First-principles data

According to DD-r2SCANH, rhombohedral CsICl$_{6}$ in R-3, rhombohedral has a calculated minimum vertical band gap of 4.409 eV and a median of the optical transition energies of 6.826 eV. At the PET-OMat-S (machine-learned potential) level, orthorhombic GaIn$_{2}$BN$_{4}$ in Amm2, orthorhombic shows a V/N of 12.1 Å^3/atom. According to OFR2, orthorhombic Al$_{3}$Pd$_{2}$RhY$_{2}$La in Amm2, orthorhombic (-3% axial strain in the [001] direction) has a density of states within about 0.2 eV of the Fermi energy of 0.648 states/eV per atom. At the PBE0 level, monoclinic ordered Mg$_{0.2}$Zn$_{0.4}$Hg$_{0.4}$Te in Cm, monoclinic shows a calculated band gap of 1.88 eV. At the BEEF-vdW level, HfTiPt2Cu2In2 in I-4 shows a formation energy per atom of -0.40 eV per atom. According to HSEsol, monoclinic RuPbO$_{3}$ in P2$_{1}$/m, monoclinic has a calculated minimum vertical band gap of 1.303 eV, a G$_{Hill}$ of 40.74 GPa, a Young's modulus (Voigt–Reuss–Hill average) of 106.1 GPa, a ν (Hill average) of 0.302, a longitudinal acoustic velocity (polycrystalline average) of 3.962 km/s and a transverse acoustic velocity v$_{T}$ in polycrystalline form of 2.108 km/s. At the rev-vdW-DF2 level, orthorhombic ZrTe$_{5}$ in Cmcm, orthorhombic (-1.5% axial strain in the [001] direction) shows a calculated band gap of 0.00 eV. In the lab, unstrained ZrTe5 (orthorhombic Cmcm) shows a band gap of 0.01 eV (single crystal, 2 K, magneto-optical transmission). According to r²SCAN, tetragonal BeMgSe$_{2}$ in I-42d, tetragonal has an a-axis lattice constant of 5.640 angstrom, a c-axis length of 10.72 angstrom, a theoretical density of 3.724 g cm⁻³ and a mean distance to the closest neighbouring atom of 2.337 angstrom. At the GGA-PBEsol level, trigonal ordered CdS$_{0.5}$Se$_{0.5}$ in P3m1, trigonal shows a m$_{e}$* of 0.08 m_0. At the r²SCAN level, orthorhombic Nb$_{7}$C$_{2}$N$_{5}$ in Immm, orthorhombic (Immm chemical order, 43% hetero-pairs) shows a density of states within about 0.4 eV of the Fermi energy of 0.415 states/eV per atom and an energy per atom referenced to the Immm-ordered phase with 48% unlike pairs of 1.243 meV per atom. According to HSE, Co4Ga3Sn in R-3m (remark: doubtful) has a V/N of 12.8 Å^3/atom. At the rev-vdW-DF2 level, monoclinic ReZr$_{2}$Te$_{6}$ in C2/m, monoclinic shows a density of states within about 0.2 eV of the Fermi energy of 0.694 states/eV per atom. At the PBEsol+DMFT level, tetragonal FeW$_{4}$ in I4/m, tetragonal (in the Cr$_{4}$Fe lattice) shows a maximum long-time d-shell magnetic moment in the paramagnetic phase of 0.626 Bohr magnetons, a maximum instantaneous local moment of a d shell of 1.777 Bohr magnetons and a quasiparticle mass enhancement of 1.487. According to HSE, rhombohedral ordered CaNiSi$_{0.75}$Ge$_{0.25}$ in R3, rhombohedral ((0001)-plane biaxial strain: +3%) has a calculated band gap of 0.00 eV. At the GGA-PBEsol level, rhombohedral InTlF$_{6}$ in R-3, rhombohedral shows a G$_{Hill}$ of 16.25 GPa, a Young's modulus (Voigt–Reuss–Hill average) of 37.42 GPa, an elastic modulus C$_{11}$ of 32.86 GPa, an elastic modulus C$_{12}$ of -2.96 GPa and an elastic modulus C$_{13}$ of 20.09 GPa. According to r2SCAN+rVV10, monoclinic CoI$_{3}$ in C2/m, monoclinic (+0.8% axial strain in the [010] direction) has an a-axis lattice constant of 6.639 angstrom, a unit-cell edge length b of 11.60 angstrom, a c-axis length of 6.795 angstrom, a theoretical density of 5.850 g cm⁻³, a mean distance to the closest neighbouring atom of 2.594 angstrom and a distance from iodine to the closest atom in its first coordination shell of 2.590 angstrom.